Computed values

Crystal, Symmetry, Case, Theory, Remark, Volume [Å3/atom], experiment
CaRbSbI₆, P312, +1.5% biaxial strain in the (0001) plane, PBEsol, -, 47, -
AuK₄Br₂Cl, P2/m, -, revTPSS, -, 37, -
AlZnCa, C2/m, -, N12, -, 21, -
Sc2IrAg, P4/mmm, -, OFR2, -, 18, -
C3BrN, P21/m, -, HSE06+D3, -, 20, -
Sc2TeSe, P-6m2, +1.5% uniaxial strain along [0001], r2SCAN, -, 23, -
Al₅P₃AsSb, R3m, -, GFN1-xTB (tight binding), -, 22, -
Ta3NbCo4Si4, P-43m, -, GAM, -, 14, -
Ni2PbO4, Fd-3m, -, HSE06, -, 12, -
Mg₃GeO, Imma, -, PBEsol, -, 15, -
Cd₂Ba₃Sb₄, C2/m, -, HSE06, -, 35, "volume 34.31 Å³/atom (120 K, diffraction)"
AlZr₂Sc, P4/mmm, -, rVV10, -, 21, -
In₄As₃Bi, Amm2, -, r2SCAN, -, 31, -
SrHg2, Cmmm, -, PBEsol, doubtful: the cell's symmetry or starting geometry may have kept it from a lower structure, 28, SrHg2 (P6/mmm): volume 27.13 Å³/atom (diffraction)
Fe₂BaC₂, I4/mmm, +1.5% biaxial strain in the (001) plane, MACE-MPA-0 (machine-learned potential), -, 15, -
Ge3TaC, Pm-3m, -, PBEsol, -, 15, -
SbAsSSe2, C2/m, -, r²SCAN+D3(BJ), -, 24, -
Mg2ZnSSe2, Imm2, -, LDA, -, 23, -
KICl₂, R3̄m, -, LDA, -, 28, KICl2 (P21/c): volume 33.47 Å³/atom (diffraction)
Zr8Pt2CuNi, I4/mmm, -, EAM (force field), -, 20, -
Cu₃SrBaO₅, Amm2, -1% biaxial strain in the (001) plane, PBEsol, -, 14, -
GePb₂Te₃, P3̄m1, at 4 GPa, HSE06, -, 29, -
Al₂Li₂TeSe₃, C2, -, PET-OMAD-S (machine-learned potential), -, 24, -
TiSi₃C₄, R3m, at 16 GPa, PET-MAD-S 1.6 (machine-learned potential), -, 10, -
Ta2MnRu, Fm-3m, -, HSE06, -, 15, -
AuKRbAs, P2₁/m, -1.5% biaxial strain in the (010) plane, optB88-vdW, -, 31, -
ZnAg₂GeS₃Se, Cm, -, PBEsol, -, 22, -
ilmenite NbNaO₃, -, +2% biaxial strain in the (0001) plane, r2SCAN, -, 13, unstrained NbNaO3 (R-3): volume 12.83 Å³/atom (diffraction)
BiCd₂Ba₄AsSb₂, Pm, -, PBEsol, -, 35, -
Ni₃RuY₂, R3̄m, -, HISS+SOC, -, 16, -
Cu₂GeCl₆, R3̄, -, LDA, -, 19, -
Na₂KAsS₄, I4̄2m, -, HSE06, -, 26, -